DFT results

- GaAl3P3Sb [R3m]: GFN1-xTB (tight binding) single-crystal elastic constant C44 28.07 GPa, Poisson's ratio from the Hill-averaged bulk and shear moduli 0.304, theoretical Vickers hardness (Hv, empirical model) 4.838 GPa, polycrystalline P-wave velocity 5.806 km s⁻¹, transverse acoustic velocity vT in polycrystalline form 3.080 km s⁻¹, Debye temperature (elastic) 363.3 K
- SnPb5SiC [I-4]: PET-OMat-S (machine-learned potential) single-crystal elastic constant C44 18.25 GPa, maximum zone-centre phonon frequency ω_max of the modelled cell 398.5 cm^-1, Poisson's ratio from the Hill-averaged bulk and shear moduli 0.338, polycrystalline P-wave velocity 2.755 km s⁻¹, transverse acoustic velocity vT in polycrystalline form 1.361 km s⁻¹, Debye temperature (elastic) 142.8 K
- cubic SrCaAuSb [F4̄3m]: LDA single-crystal elastic constant C44 17.37 GPa, Poisson's ratio from the Hill-averaged bulk and shear moduli 0.307, polycrystalline P-wave velocity 3.431 km s⁻¹, transverse acoustic velocity vT in polycrystalline form 1.812 km s⁻¹, Debye temperature (elastic) 203.2 K
- MgPtPd2 [P4/mmm]: PET-OMAD-S (machine-learned potential) single-crystal elastic constant C44 97.73 GPa, Poisson's ratio from the Hill-averaged bulk and shear moduli 0.342, polycrystalline P-wave velocity 4.564 km s⁻¹, transverse acoustic velocity vT in polycrystalline form 2.239 km s⁻¹, Debye temperature (elastic) 304.3 K
- Na2HfSeO6 [R-3]: MACE-MPA-0 (machine-learned potential) single-crystal elastic constant C44 47.40 GPa, Poisson's ratio from the Hill-averaged bulk and shear moduli 0.311, polycrystalline P-wave velocity 6.160 km s⁻¹, transverse acoustic velocity vT in polycrystalline form 3.227 km s⁻¹, Debye temperature (elastic) 478.0 K
- tetragonal SrScAs [P4/nmm]: MACE-MPA-0 (machine-learned potential) single-crystal elastic constant C44 12.19 GPa, Poisson's ratio from the Hill-averaged bulk and shear moduli 0.210, polycrystalline P-wave velocity 3.459 km s⁻¹, transverse acoustic velocity vT in polycrystalline form 2.095 km s⁻¹, Debye temperature (elastic) 223.2 K
- tetragonal BaMgRh₂N₂ [P4/mmm]: PET-OMAD-S (machine-learned potential) single-crystal elastic constant C44 18.68 GPa, Poisson's ratio from the Hill-averaged bulk and shear moduli 0.315
- cubic HfCuSn [F4̄3m]: PBEsol single-crystal elastic constant C44 54.71 GPa, Drude ħω_p (rms average over x, y and z) 4.775 eV, ρ × λ (directional average) 12.49 10⁻¹⁶ Ω m², Poisson's ratio from the Hill-averaged bulk and shear moduli 0.293, polycrystalline P-wave velocity 4.373 km s⁻¹, transverse acoustic velocity vT in polycrystalline form 2.368 km s⁻¹
- tetragonal BaIrRhB₂ [I4̄m2]: PET-OMat-S (machine-learned potential) single-crystal elastic constant C44 25.90 GPa, Poisson's ratio from the Hill-averaged bulk and shear moduli 0.257, polycrystalline P-wave velocity 4.513 km s⁻¹, transverse acoustic velocity vT in polycrystalline form 2.579 km s⁻¹, Debye temperature (elastic) 325.1 K
- tetragonal SmLa₂O₄Br [P4/mmm]: MACE-MPA-0 (machine-learned potential) single-crystal elastic constant C44 2.59 GPa, Poisson's ratio from the Hill-averaged bulk and shear moduli 0.346
- hexagonal Ti₃C₂Ga [P6₃/mmc]: PET-OMAD-S (machine-learned potential) single-crystal elastic constant C44 117.8 GPa, Poisson's ratio from the Hill-averaged bulk and shear moduli 0.207, polycrystalline P-wave velocity 7.594 km s⁻¹, transverse acoustic velocity vT in polycrystalline form 4.617 km s⁻¹, Debye temperature (elastic) 659.4 K
- tetragonal Cu₃Hg₂In₃Te₈ [P4̄]: SevenNet-l3i5 (machine-learned potential) single-crystal elastic constant C44 23.00 GPa, Poisson's ratio from the Hill-averaged bulk and shear moduli 0.322, polycrystalline P-wave velocity 3.123 km s⁻¹, transverse acoustic velocity vT in polycrystalline form 1.600 km s⁻¹, Debye temperature (elastic) 167.1 K
- tetragonal AgAlTe₂ [I4̄2d]: PBEsol single-crystal elastic constant C44 23.71 GPa, Poisson's ratio from the Hill-averaged bulk and shear moduli 0.343, polycrystalline P-wave velocity 3.685 km s⁻¹, transverse acoustic velocity vT in polycrystalline form 1.801 km s⁻¹, Debye temperature (elastic) 194.0 K
- trigonal ZrTi₃Sb₂P₂ [P3m1]: PET-OMat-S (machine-learned potential) single-crystal elastic constant C44 102.7 GPa, Poisson's ratio from the Hill-averaged bulk and shear moduli 0.261, polycrystalline P-wave velocity 5.794 km s⁻¹, transverse acoustic velocity vT in polycrystalline form 3.294 km s⁻¹, Debye temperature (elastic) 408.9 K
- rhombohedral Cd₂Hg₂ZnS₅ [R3m]: Stillinger-Weber (force field) single-crystal elastic constant C44 27.88 GPa, Poisson's ratio from the Hill-averaged bulk and shear moduli 0.304, polycrystalline P-wave velocity 4.412 km s⁻¹, transverse acoustic velocity vT in polycrystalline form 2.340 km s⁻¹, Debye temperature (elastic) 270.6 K
- chalcopyrite AgGaSe₂: r2SCAN single-crystal elastic constant C44 21.01 GPa, maximum zone-centre phonon frequency ω_max of the modelled cell 240.9 cm^-1, Poisson's ratio from the Hill-averaged bulk and shear moduli 0.362, polycrystalline P-wave velocity 3.819 km s⁻¹, transverse acoustic velocity vT in polycrystalline form 1.775 km s⁻¹, Debye temperature (elastic) 203.8 K; vs measured: C44 = 21.2 GPa (inelastic neutron scattering), Debye temperature = 156 K (chalcopyrite)
- Mg4SiGe [R-3m]: PBEsol single-crystal elastic constant C44 45.73 GPa, Poisson's ratio from the Hill-averaged bulk and shear moduli 0.177, polycrystalline P-wave velocity 6.698 km s⁻¹, transverse acoustic velocity vT in polycrystalline form 4.197 km s⁻¹, Debye temperature (elastic) 496.7 K
- hexagonal TaRhRu [P6₃/mmc]: PET-OMat-S (machine-learned potential) single-crystal elastic constant C44 42.53 GPa, Poisson's ratio from the Hill-averaged bulk and shear moduli 0.358, polycrystalline P-wave velocity 5.009 km s⁻¹, transverse acoustic velocity vT in polycrystalline form 2.353 km s⁻¹, Debye temperature (elastic) 317.1 K
- hexagonal Ta₄V₃ [P6/mmm]: PET-OMAD-S (machine-learned potential) single-crystal elastic constant C44 51.92 GPa, Poisson's ratio from the Hill-averaged bulk and shear moduli 0.361, polycrystalline P-wave velocity 4.369 km s⁻¹, transverse acoustic velocity vT in polycrystalline form 2.040 km s⁻¹, Debye temperature (elastic) 272.5 K
- tetragonal VNi₂Si₂ [I4/mmm]: HSE06 single-crystal elastic constant C44 72.31 GPa, maximum local spin moment 1.368 μ_B
- tetragonal Ti₃Mo₃N₄ [P4mm]: PET-OMat-S (machine-learned potential) single-crystal elastic constant C44 65.21 GPa, Poisson's ratio from the Hill-averaged bulk and shear moduli 0.324, polycrystalline P-wave velocity 7.372 km s⁻¹, transverse acoustic velocity vT in polycrystalline form 3.765 km s⁻¹, Debye temperature (elastic) 562.7 K
- Sc4La [I4/m]: PET-MAD-S 1.6 (machine-learned potential) single-crystal elastic constant C44 31.32 GPa, Poisson's ratio from the Hill-averaged bulk and shear moduli 0.313, polycrystalline P-wave velocity 4.083 km s⁻¹, transverse acoustic velocity vT in polycrystalline form 2.132 km s⁻¹, Debye temperature (elastic) 235.9 K
- rhombohedral InBiTe₂ [R3m]: PBEsol single-crystal elastic constant C44 21.15 GPa, Poisson's ratio from the Hill-averaged bulk and shear moduli 0.289, polycrystalline P-wave velocity 2.676 km s⁻¹, transverse acoustic velocity vT in polycrystalline form 1.459 km s⁻¹, Debye temperature (elastic) 150.8 K
- hexagonal RbKSc₂S₄ [P6̄m2]: PET-OMAD-S (machine-learned potential) single-crystal elastic constant C44 30.79 GPa, Poisson's ratio from the Hill-averaged bulk and shear moduli 0.244, polycrystalline P-wave velocity 5.484 km s⁻¹, transverse acoustic velocity vT in polycrystalline form 3.192 km s⁻¹, Debye temperature (elastic) 371.6 K
- tetragonal Mg₂LaCu₂ [I4/mmm]: PET-OMat-S (machine-learned potential) single-crystal elastic constant C44 22.88 GPa, Poisson's ratio from the Hill-averaged bulk and shear moduli 0.363
- Mg3ZnSi2O8 [R-3m]: rigid-ion Morse (force field) single-crystal elastic constant C44 95.85 GPa, Poisson's ratio from the Hill-averaged bulk and shear moduli 0.271, polycrystalline P-wave velocity 8.957 km s⁻¹, transverse acoustic velocity vT in polycrystalline form 5.024 km s⁻¹, Debye temperature (elastic) 783.1 K
- hexagonal Ti₄Al₃ [P6/mmm]: MACE-MPA-0 (machine-learned potential) single-crystal elastic constant C44 52.94 GPa, Poisson's ratio from the Hill-averaged bulk and shear moduli 0.301, polycrystalline P-wave velocity 7.097 km s⁻¹, transverse acoustic velocity vT in polycrystalline form 3.785 km s⁻¹, Debye temperature (elastic) 495.3 K
- tetragonal Ru₃CdSiGe [I4/mmm]: PET-OMat-S (machine-learned potential) single-crystal elastic constant C44 50.38 GPa, Poisson's ratio from the Hill-averaged bulk and shear moduli 0.324, polycrystalline P-wave velocity 5.260 km s⁻¹, transverse acoustic velocity vT in polycrystalline form 2.684 km s⁻¹, Debye temperature (elastic) 366.8 K
- BaAl2AgGe [I4mm]: PET-MAD-S 1.6 (machine-learned potential) single-crystal elastic constant C44 54.21 GPa, Poisson's ratio from the Hill-averaged bulk and shear moduli 0.215, polycrystalline P-wave velocity 4.511 km s⁻¹, transverse acoustic velocity vT in polycrystalline form 2.717 km s⁻¹, Debye temperature (elastic) 315.8 K
- rhombohedral Ge₄STe₃ [R3̄m]: PET-OMAD-S (machine-learned potential) single-crystal elastic constant C44 53.47 GPa, Poisson's ratio from the Hill-averaged bulk and shear moduli 0.266, polycrystalline P-wave velocity 3.973 km s⁻¹, transverse acoustic velocity vT in polycrystalline form 2.244 km s⁻¹, Debye temperature (elastic) 257.9 K
- cubic PtNiAl₂ [Fm3̄m]: PBEsol single-crystal elastic constant C44 102.8 GPa, Poisson's ratio from the Hill-averaged bulk and shear moduli 0.380
- tetragonal CsBaAs [P4/nmm]: PET-OMAD-S (machine-learned potential) single-crystal elastic constant C44 0.98 GPa, Poisson's ratio from the Hill-averaged bulk and shear moduli 0.377